First-principles data

Crystal, Symmetry, Case, Theory, Remark, Result, experimental value
Sr2GaAl7, P-4m2, "Li_Ga defect, substituted fraction x = 1/4", DFT (r2SCAN), -, cell length a 4.441 angstrom; c-axis lattice parameter 11.21 angstrom; average of the 4 shortest interatomic distances from the doping site 2.678 angstrom; volumetric strain based on volume per atom 0.034 %, -
Cu3SbS4, Pmn21, "Hg substituting for Cu (site 1 of 2), 1 in 12", r2SCAN+rVV10, doubtful: it includes the strain energy of another functional's geometry, substitutional energy 0.61 eV, -
rutile RuO2 (110), -, 6.3 Å thin film, hybrid DFT (HSE06), -, computed band gap Eg 0.00 eV, "bulk RuO2 (P42/mnm): band gap 0 eV (a metal, no gap)"
MgY3Ir2RhZn2, Amm2, -, DFT (r2SCAN), -, cell volume per atom 19.3 Å^3/atom, -
Sr4SiGe3, Pmm2, "Ga substituting for Ge (site 1 of 3), 1 in 12", DFT (r2SCAN), -, DOS near EF (about ±0.4 eV) 0.309 states/eV per atom, -
Rb3CoH6, Fm-3m, "(110) surface, 11.9 Å film", hybrid DFT (HSE06), -, ionization energy 4.15 eV, -
La2ScAg (110), P4mm, 20.1 Å thin film, DFT (r2SCAN), -, workfunction 2.95 eV, -
Cd3Zn2Se2Te3 (100), Imm2, 4.3 Å thin film, r2SCAN+rVV10, -, surface energy σ 0.35 J/m², -
HfWAg, P4/nmm, -, BEEF-vdW, -, DOS near EF (about ±0.4 eV) 0.475 states/eV per atom, -
LaCoSb2 (100), P4/nmm, 10.9 Å thin film, WC, doubtful: it includes the strain energy of another functional's geometry, surface energy σ 1.07 J/m², -
Ni2Zn3Ge, Fd-3m, "Pt_Ni defect, substituted fraction x = 1/8", BEEF-vdW, -, DOS near EF (about ±0.4 eV) 0.328 states/eV per atom, -
CBiO3, -, 2D sheet, hybrid DFT (HSE06), -, ionization energy 5.92 eV, -
Ti2MoCu (110), P4/mmm, 6.7 Å thin film, hybrid DFT (HSE06), -, DOS near EF (about ±0.2 eV) 0.634 states/eV per atom, -
In4PAs3 (11-20), R-3m, 5.9 Å thin film, DFT (PBEsol), -, surface energy σ 0.77 J/m², -
Mg3N2, R-3c, "(11-20) surface, 5.4 Å film", r2SCAN+D3(BJ), -, surface energy σ 1.91 J/m², -
Pt5Ge, C2/m, -, PET-MAD-S 1.6 (machine-learned potential), -, "polycrystalline shear modulus in the Voigt-Reuss-Hill approximation 48.01 GPa; polycrystalline Young's modulus (Hill) 133.7 GPa; ν_VRH 0.392; speed of sound (longitudinal, polycrystalline) 3.792 km s⁻¹; speed of sound (shear waves, polycrystal) 1.597 km s⁻¹; Debye temperature derived from elastic moduli 216.1 K", -
IrRh2NiAl4, R-3m, -, DFT (r2SCAN), -, cell length a 4.189 angstrom; c-axis lattice parameter 20.52 angstrom, -
HfAsP (100), P4/nmm, 7.2 Å thin film, DFT (PBEsol), doubtful, DOS near EF (about ±0.2 eV) 0.476 states/eV per atom, -
Sr2Pd2Zn3, C2/m, -, DFT (PBEsol), -, K0 59 GPa, -
PtPd12In3, P4/mmm, "Hg_In defect (site 1 of 2), substituted fraction x = 1/6", optB88-vdW, -, DOS near EF (about ±0.4 eV) 0.975 states/eV per atom, -
La2PdCuO6, -, "(11-20)-oriented slab, slab thickness of about 8 Å", PBEsol+DMFT, -, maximum long-time d-shell magnetic moment in the paramagnetic phase 0.813 μB; largest instantaneous d-shell magnetic moment 1.143 μB, -
ScWO4, Cmmm, -, DFT (PBEsol), -, ΔEf -2.69 eV/atom, -
Ca4Ir, I41/amd, -, DFT (PBEsol), -, DOS near EF (about ±0.4 eV) 0.587 states/eV per atom; polycrystalline shear modulus in the Voigt-Reuss-Hill approximation 18.20 GPa; polycrystalline Young's modulus (Hill) 45.42 GPa; C11 67.40 GPa; C12 14.05 GPa; C13 18.59 GPa, -
orthorhombic MgGeN2, Pna21, "Cd substituting for Ge, 1 in 8", GW (G0W0 from r2SCAN), -, computed maximum gap around the Fermi energy 2.374 eV; computed highest occupied to lowest unoccupied eigenvalue gap 0.769 eV, "MgGeN2 (Pna21): band gap 4.28 eV (film, optical transmittance)"
C15 TaV2, Fd-3m, -, r2SCAN+rVV10, -, DOS near EF (about ±0.4 eV) 1.364 states/eV per atom, -
LaMnIn5, P4/mmm, -, DFT (LDA), -, DOS near EF (about ±0.4 eV) 0.671 states/eV per atom; degree of spin polarisation around EF -34.40 %; largest local spin magnetic moment μ_spin 2.699 μB, -
In2Ga6Se7S, Cm, "2D sheet, 1L", rVV10, doubtful, conduction band minimum below the vacuum level 4.45 eV, -
BaPdSn (001), P213, 10.6 Å thin film, r2SCAN+SOC, doubtful: it includes the strain energy of another functional's geometry, surface energy σ 0.77 J/m², -
Au4Si (001), C2221, 11.7 Å thin film, rMS-RPBEl, -, workfunction 4.82 eV, -
MnPd4Cu3Ni, Fmm2, -, hybrid DFT (HSE06), -, magnetization M 0.63 μ_B/atom, -
CoCu3 (010), C2/m, 4.9 Å thin film, PBEsol+DMFT, -, maximum long-time d-shell magnetic moment in the paramagnetic phase 1.654 μB; largest instantaneous d-shell magnetic moment 1.848 μB; ratio of the quasiparticle effective mass to the band mass 6.209, -
Sc4Pd2NiZn, R-3m, "(11-20) surface, 6.9 Å film", DFT (r2SCAN), -, surface energy σ 1.32 J/m², -